DFT (r2SCAN) gives TiMoN (P4/nmm) a mean atomic volume of 11.8 Å³ per atom.

DFT (r2SCAN) gives NbPdAuZn (P4mm) a mean atomic volume of 15.7 Å³ per atom.

DFT (r2SCAN) gives Hf2Ni9Al (P4/mmm) a mean atomic volume of 12.0 Å³ per atom.

DFT (r2SCAN) predicts that LaAg4Al8 (I4/mmm) has a mean atomic volume of 17.9 Å³ per atom.

DFT (r2SCAN) predicts that SrAg6P2 (P4/mmm) has a mean atomic volume of 18.8 Å³ per atom.

DFT (r2SCAN) gives Li5CuF8 (R-3m) a mean atomic volume of 9.7 Å³ per atom.

r2SCAN+U predicts that TlSrPuBr6 (P-31c) has a mean atomic volume of 39.9 Å³ per atom.

DFT (r2SCAN) predicts that CaHf2TiN4 (Imma) has a mean atomic volume of 11.7 Å³ per atom.

DFT (r2SCAN) gives MgCu3 (Pm-3m) a mean atomic volume of 12.9 Å³ per atom.

r2SCAN+U gives LiCr(PO4)(OH) (P-1) a mean atomic volume of 9.5 Å³ per atom.

DFT (r2SCAN) predicts that BaTe3O8 (C2/c) has a mean atomic volume of 15.9 Å³ per atom.

r2SCAN+rVV10 gives K2HfBr6 (Fm-3m) a mean atomic volume of 31.9 Å³ per atom.

DFT (r2SCAN) gives La3Ni3Ge (C2/m) a mean atomic volume of 21.9 Å³ per atom.

DFT (r2SCAN) predicts that Pt2AgGe4 (C2/m) has a mean atomic volume of 18.6 Å³ per atom.

r2SCAN+U gives PbCrO3 (Pm-3m) a mean atomic volume of 11.4 Å³ per atom.

r2SCAN+rVV10 predicts that CeTh3Bi4 (Cmmm) has a mean atomic volume of 34.0 Å³ per atom.

DFT (r2SCAN) predicts that Gd6C3Cl5 (C2/m) has a mean atomic volume of 22.1 Å³ per atom. Measurements on it find a volume of 22.19 Å³/atom (diffraction).

DFT (r2SCAN) predicts that Y2FeCu (Amm2) has a mean atomic volume of 21.8 Å³ per atom.

r2SCAN+rVV10 predicts that RaP3 (C2/m) has a mean atomic volume of 26.0 Å³ per atom.

DFT (r2SCAN) predicts that Ho5Ru19P12 (P-62m) has a mean atomic volume of 14.7 Å³ per atom.

DFT (r2SCAN) gives Mg2Ni2In3 (C2/m) a mean atomic volume of 18.7 Å³ per atom.

r2SCAN+U predicts that Ba2CrF6 (Cmce) has a mean atomic volume of 15.7 Å³ per atom.

DFT (r2SCAN) predicts that ScMgAu (P63/mmc) has a mean atomic volume of 19.6 Å³ per atom.

r2SCAN+U gives MnGeTeO6 (P-31c) a mean atomic volume of 11.3 Å³ per atom.